Calculations on Mg₂Ti₃GaO₈ (R-3m) with SevenNet-0 (machine-learned potential) yield a volume of 11.1 Å3/atom. Calculations on AgH₂OCl (Pmma) (biaxially strained by +2% in the (001) plane, cell otherwise fixed) with DFT-r2SCAN yield an onset energy of strong light absorption (abs. coeff. 10/μm) of 4.271 eV, a reflectivity at 589 nm of 8.979 %, a n(589 nm) of 1.856, an optical constant k at λ = 589 nm of 0.002, a n(193 nm) of 1.931 and an optical constant k at λ = 193 nm of 0.575. With DFT-r2SCAN, we obtain for Sc2Au2Cd3 (R-3m) (-2.4% biaxial strain in the (0001) plane) a volume of 20.0 Å3/atom. With MS-PBEl, we obtain for CaScMg₄Cu₄ (P-1) a N(E) within ~0.2 eV of EF of 0.544 states/eV per atom. Calculations on Cd₂Fe₃Ge (R-3m) with PBEsol+DMFT yield a largest paramagnetic-state d-shell local moment at long times of 1.806 μB, a largest instantaneous d-shell moment m_inst of 2.296 μB and a quasiparticle mass enhancement factor m*/mb of 4.896. Calculations on PdHg₂Zn₂ (R-3m) with MVS yield a reflectivity at 589 nm of 60.90 %, a n(589 nm) of 2.249, an optical constant k at λ = 589 nm of 3.529, a n(193 nm) of 0.644 and an optical constant k at λ = 193 nm of 1.729. Calculations on NiAg6 (I4/mmm) with r2SCAN+rVV10 (remark: doubtful: it includes the strain energy of another functional's geometry) yield a formation energy of 0.10 eV atom⁻¹. With r2SCAN+D3(BJ)-ATM, we obtain for C₄H₉NO₄Se (Pc) (at 3 GPa) a volume of 8.6 Å3/atom. With PET-OMAD-S+D3(BJ) (machine-learned potential), we obtain for wurtzite zinc sulfide (P6₃mc) a volume of 18.7 Å3/atom. In experiments on ZnS (P63mc), the volume is 19.81 Å³/atom (diffraction). With DFT-PBEsol, we obtain for Mg₃RuPd₂Ge₃ (P-62m) a formation energy of -0.49 eV atom⁻¹. With HSE06+D3, we obtain for Al₂SeSCl₂ (Pm) (uniaxially strained by -2.4% along [010]) an onset energy of strong light absorption (abs. coeff. 10/μm) of 5.436 eV, a reflectivity at 589 nm of 10.73 %, a n(589 nm) of 1.974, an optical constant k at λ = 589 nm of 0.000, a n(193 nm) of 2.901 and an optical constant k at λ = 193 nm of 0.654. Calculations on L12 FePd₃ (Pm-3m) (at 2.5 GPa) with DFT (LDA) (remark: doubtful) yield an average vF of 2.467 10⁵ m/s.